Computed values

## Co2CTe (space group No. 31)
GGA-PBE results
average volume per atom: 13.5 Å³ per atom

## MgAl4GeN6 (space group Cm), on the lattice of MgAl4ZrN6
TPSS results
calculated direct gap Eg,dir: 2.717 eV

## Cu2AuCl3 (space group No. 164)
SevenNet-l3i5 (machine-learned potential) results
E_f: -0.16 eV per atom

## MgCdZn2O4 (space group No. 38), +2.4% biaxial strain parallel to (001)
PBEsol+D3 results
hole conductivity effective mass (directional harmonic mean): 0.506 mₑ
strain energy per atom: 8.151 meV atom⁻¹
half-trace of the in-plane stress tensor (compression negative): 4.074 GPa

## Cd3SeTe2 (space group P3m1), +0.5% uniaxial strain along [1-100]
GGA-PBE results
average volume per atom: 34.1 Å³ per atom

## W3MoO12 (space group No. 123), +2.4% biaxial strain parallel to (110)
r²SCAN results
remark: doubtful
strain energy per atom: 20.77 meV atom⁻¹

## VMoC2 (space group P4/mmm), on the lattice of VNbC2
GGA-PBE results
c13: 125.0 GPa
c33: 536.4 GPa
c44: 147.2 GPa
Poisson's ratio (Voigt–Reuss–Hill average): 0.231
vL (polycrystal): 8.356 km s⁻¹
transverse elastic wave velocity in the polycrystal: 4.940 km s⁻¹

## GeSnS4, atomically thin sheet, using the GeSnSe4 cell parameters
GGA-PBEsol results
average nearest-neighbor distance: 2.490 Å
thickness d from the bottommost to the topmost atom: 2.777 Å
S-site bond length averaged over the 3 nearest neighbours: 2.538 Å

## FeCoPtNi (space group Pmmm), +0.75% biaxial strain in the (001) plane
WC results
electronic DOS in a window of about ±0.2 eV centered on the Fermi energy: 0.734 states/eV per atom
avg. Fermi velocity vF: 3.386 10⁵ m/s
electron spin polarization in an energy window around EF: -53.21 %
maximum site-projected spin moment: 2.941 μB

## GaAlAs2 (space group P3m1)
HSE06@PBE results
calculated E_gap: 1.46 eV

## Ni2GeSi (space group No. 11), -2% biaxial strain parallel to (001)
DFT-LDA results
electronic DOS in a window of about ±0.4 eV centered on the Fermi energy: 0.297 states/eV per atom
strain energy per atom: 9.796 meV atom⁻¹
half-trace of the in-plane stress tensor (compression negative): -6.188 GPa

## Sr3WO6 (space group No. 148), using the Ca3WO6 cell parameters
GGA-PBEsol results
hole conductivity effective mass (directional harmonic mean): 3.240 mₑ

## TiSiC2 (space group No. 160)
GGA-PBE results
a-axis lattice constant: 3.192 Å
unit-cell edge length c: 16.11 Å
ρ_calc: 3.504 g/cm³
average nearest-neighbor distance: 1.939 Å

## MgZnSnSiO6 (space group No. 146)
MACE-MPA-0 (machine-learned potential) results
Voigt–Reuss–Hill shear modulus: 69.76 GPa
E_Hill: 182.2 GPa
c11: 324.8 GPa
c12: 136.3 GPa
c13: 72.00 GPa
c33: 233.0 GPa

## MgCdSn2O4 (space group P4mm)
DFT-LDA results
hole conductivity effective mass (directional harmonic mean): 0.654 mₑ

## NiAs-type CrTe (space group No. 194)
revTPSS results
remark: not the ground state
electronic DOS in a window of about ±0.2 eV centered on the Fermi energy: 1.211 states/eV per atom
maximum site-projected spin moment: 3.348 μB
experimental value: ordered moment = 2.45 μB (NiAs type, for Cr)

## MoAg (space group No. 221)
r2SCAN+rVV10 results
electronic DOS in a window of about ±0.2 eV centered on the Fermi energy: 1.262 states/eV per atom
avg. Fermi velocity vF: 4.216 10⁵ m/s

## Ta2MoCo9 (space group No. 166), -1.6% uniaxial strain parallel to [0001]
GGA-PBEsol results
average volume per atom: 11.3 Å³ per atom

## ReFe2Si7 (space group No. 63)
GGA-PBE results
average volume per atom: 13.4 Å³ per atom

## FeHf2NbO8 (space group Cmm2)
GGA-PBEsol results
remark: doubtful
hole conductivity effective mass (directional harmonic mean): 1.881 mₑ

## LiGaS2 (space group No. 4), +1.2% uniaxial strain parallel to [100]
PET-OMAD-S (machine-learned potential) results
average volume per atom: 20.0 Å³ per atom
experimental value: unstrained LiGaS2 (Pna21): volume = 19.90 Å³/atom (diffraction)

## FeNiP2Br2 (space group No. 6), -3.6% biaxial strain parallel to (001)
GGA-PBEsol results
longest P–X distance (X = first-shell neighbor): 2.226 Å
relative change in the (001) interplanar spacing: 2.389 %

## KCuH2O2 (space group C2)
GGA-PBEsol results
me*: 0.88 mₑ

## Pd2Ga (space group No. 189)
GGA-PBEsol results
ρ_calc: 10.90 g/cm³
average nearest-neighbor distance: 2.579 Å
a-axis lattice constant: 7.160 Å
unit-cell edge length c: 2.910 Å
d_avg (Pd site to first-shell neighbours): 2.769 Å

## LaYS3 (space group P3m1), +1% uniaxial strain along [11-20]
GGA-PBEsol results
a-axis lattice constant: 4.480 Å
unit-cell edge length c: 6.858 Å
ρ_calc: 4.477 g/cm³
average nearest-neighbor distance: 2.756 Å
shortest Y–X distance (X in the first shell): 2.665 Å
longest Y–X distance (X = first-shell neighbor): 2.669 Å

## K3FeNi2F9 (space group No. 194)
r²SCAN results
maximum site-projected spin moment: 3.650 μB

## Sn2GeSiO8 (space group I-4)
HSE06@PBE results
calculated E_gap: 3.46 eV

## ScAlN2 (space group No. 8), -1% biaxial strain parallel to (010)
GGA-PBE results
hole conductivity effective mass (directional harmonic mean): 2.981 mₑ
strain energy per atom: 2.023 meV atom⁻¹
half-trace of the in-plane stress tensor (compression negative): -2.453 GPa

## marcasite FeS2 (space group No. 58)
GW (G0W0 from PBE) results
calculated E_gap: 0.60 eV

## Na4Ag4SeSTe2 (space group I4mm), +3.6% biaxial strain in the (001) plane, other dimensions held
r²SCAN results
calculated E_gap: 0.61 eV

## Si3P4 (space group No. 176), P = 1 GPa
GGA-PBE results
a-axis lattice constant: 9.754 Å
unit-cell edge length c: 3.671 Å
ρ_calc: 2.285 g/cm³
average nearest-neighbor distance: 2.250 Å
shortest P–X distance (X in the first shell): 2.247 Å
longest P–X distance (X = first-shell neighbor): 2.259 Å

## Cs2SeBr6 (space group No. 225)
PET-OMat-S (machine-learned potential) results
average volume per atom: 38.6 Å³ per atom